Computed values

Calculations on CeMo2P2 (I4/mmm) with GGA-PBE yield a volume of 17.9 Å³ per atom.
Calculations on AgHgNO3 (P21/m) with HSE06+D3 yield a volume of 16.1 Å³ per atom.
Calculations on K2PdSe2 (Immm) with r2SCAN+rVV10 yield a volume of 26.5 Å³ per atom.
With GGA-PBEsol, we obtain for Au1 Pb1 Sb1 (P63/mmc, hexagonal) a volume of 26.3 Å³ per atom.
Calculations on Lu4 S5 (I4/m, tetragonal) with r²SCAN yield a volume of 21.3 Å³ per atom.
Calculations on orthorhombic CsClO4 with r²SCAN yield a volume of 19.4 Å³ per atom. Measurements on CsClO4 (F-43m) find a volume of 21.01 Å³/atom (diffraction).
With r²SCAN, we obtain for H2 Mg1 (R3, rhombohedral) a volume of 10.9 Å³ per atom. Experimentally, H2 Mg1 (P42/mnm) has a volume of 10.27 Å³/atom (diffraction).
Calculations on Na3 O2 P1 S2 (Cm, monoclinic) with r2SCAN+rVV10 yield a volume of 18.2 Å³ per atom. Experimentally, Na3 O2 P1 S2 (Pbca) has a volume of 18.17 Å³/atom (diffraction).